Computed values

## Al3 Ni1 Pt1 Ti1 (Amm2)
r2SCAN meta-GGA results
calculated band gap Eg: 0.0 eV

## CrB-type NbB (Cmcm)
DFT (PBE) results
calculated band gap Eg: 0.0 eV
measured: band gap = 0 eV (B_f, a metal, no gap)

## chalcopyrite AgInSe2 (I-42d)
r2SCAN meta-GGA results
calculated band gap Eg: 0.3 eV
measured: band gap = 1.24 eV (chalcopyrite, 300 K)

## S2 Sn1(001) (Fd-3m), 7.8 Å thick film
HSE06@PBE results
calculated band gap Eg: 1.9 eV
measured: S2 Sn1 (P-3m1): band gap = 2.21 eV (single crystal, grown by chemical vapor transport)

## 3R-WS2 (R3m), sheet, 2 layers
r2SCAN meta-GGA results
calculated band gap Eg: 1.5 eV
measured: WS2 (R3m): optical gap = 2.12 eV (nanostructure, 1 layer, 12 K, reflection contrast)

## HfSiSe (P4/nmm), (100) surface, 5.4 Å film
HSEsol results
calculated band gap Eg: 0.0 eV

## beta-InSe (P63/mmc), sheet, 3 layers
HSE06@PBE results
calculated band gap Eg: 1.4 eV
measured: InSe (P63/mmc): band gap = 1.34 eV (as the energy of the lowest free exciton, at 17 K, by optical absorption, on a single crystal)

## Cu1 Ni2 Sn1(100) (Ama2), 8.5 Å thick film
r2SCAN+rVV10 results
calculated band gap Eg: 0.0 eV

## FeB-type HfSi(100), 10.3 Å thick film
r2SCAN meta-GGA results
calculated band gap Eg: 0.0 eV

## Hf2TaC3 (I4/mmm), (001) surface, 20.6 Å film
DFT (PBEsol) results
calculated band gap Eg: 0.0 eV

## L12 Au3Ni(111), 9.2 Å thick film
DFT (PBEsol) results
calculated band gap Eg: 0.0 eV

## WMoTe4 (Pmmn), sheet, 1 layer
HSE06@PBE results
calculated band gap Eg: 1.6 eV

## Cd4 Hg1 Mg2 Te8 Zn1 (Imm2)
DFT (PBE) results
calculated band gap Eg: 0.6 eV

## Br2 Ga1 Ni1 S2 (Pmm2), sheet, 1 ML
rVV10 results
calculated band gap Eg: 0.0 eV

## Al1 Cr3 Ga1 Mn1(110) (P4mm), 6.1 Å thick film
DFT (PBEsol) results
remark: doubtful
calculated band gap Eg: 0.0 eV

## Co2 Ge1 Ni2 Si3 (Amm2)
DFT (PBEsol) results
calculated band gap Eg: 0.0 eV

## Ga7 In1 S3 Se5, sheet
HSE03 results
calculated band gap Eg: 2.4 eV

## Ag1 Br2 Cl3 Li1 Na3(100) (Imm2), 6.0 Å thick film
DFT (PBEsol) results
calculated band gap Eg: 1.4 eV

## Al1 As2 Ga1 In2 P2 (Pmm2)
r2SCAN+D4 results
calculated band gap Eg: 1.2 eV

## Sb2 Sn1 Zn1, (110) film, around 9 Å in thickness
r2SCAN meta-GGA results
calculated band gap Eg: 0.2 eV

## In3 N4 Sc1 (Pm-3m)
PBE0 results
calculated band gap Eg: 1.6 eV

## Se2 Si1 (I-42d)
HSE06@PBE results
calculated band gap Eg: 3.4 eV
measured: Se2 Si1 (phase not stated): band gap = 2.4 eV

## RbO3Cl (R3m)
GW (G₀W₀@PBEsol) results
calculated band gap Eg: 8.5 eV

## lonsdaleite Ge(11-20), film thickness: 4.0 Å, termination: H
DFT (PBE) results
calculated band gap Eg: 2.9 eV